* C10H8Br2Cl2N2Pt (space group P-1, triclinic), at 2 GPa: rVV10 volume 12 Å³/atom; vs lab value: C10H8Br2Cl2N2Pt (P-1) at ambient pressure: volume = 13.07 Å³/atom (150 K, diffraction)
* BiRuSr2O6 (space group Fm-3m, cubic): r2SCAN meta-GGA volume 15 Å³/atom
* Ga6As5Sb (space group Pm, monoclinic): DFT (PBEsol) volume 24 Å³/atom
* TaBaO2 (space group C2/m, monoclinic): vdW-DF-C09 volume 14 Å³/atom
* ReZr2Te6 (space group C2/m, monoclinic): rev-vdW-DF2 volume 28 Å³/atom
* In3Co (space group P4_2/mnm, tetragonal), +1.5% uniaxial strain along [110]: r2SCAN meta-GGA volume 21 Å³/atom; vs lab value: unstrained In3Co (P42/mnm): volume = 20.68 Å³/atom (diffraction)
* CdPd8 (space group I4/mmm, tetragonal): DFT (PBEsol) volume 15 Å³/atom
* CdHgV2O6 (space group P1): DFT (PBEsol) volume 18 Å³/atom
* RuV (space group Imma, orthorhombic): PET-OMat-S (machine-learned potential) volume 14 Å³/atom; vs lab value: RuV (Pm-3m): volume = 13.37 Å³/atom (diffraction)
* Zr2WC2 (space group P4/mbm): PET-MAD-S 1.6 (machine-learned potential) volume 13 Å³/atom
* C18H10Cl2O2S2 (space group P-1, triclinic): rVV10 volume 11 Å³/atom; vs lab value: volume = 11.20 Å³/atom (130 K, diffraction)
* Sn2Au2CuAg (space group Immm, orthorhombic): PET-OMat-S (machine-learned potential) volume 20 Å³/atom
* Pt2Si3 (space group P6_3/mmc, hexagonal): LAK volume 16 Å³/atom
* Mg2BeSeTe2 (space group Imm2, orthorhombic), +1.2% biaxial strain in the (010) plane: DFT (PBEsol) volume 27 Å³/atom
* carbon diselenide (space group Pbcn, orthorhombic): SevenNet-l3i5+D3(BJ) (machine-learned potential) volume 33 Å³/atom
* Bi2Zn (space group P-3m1, trigonal): HSE06 hybrid DFT volume 28 Å³/atom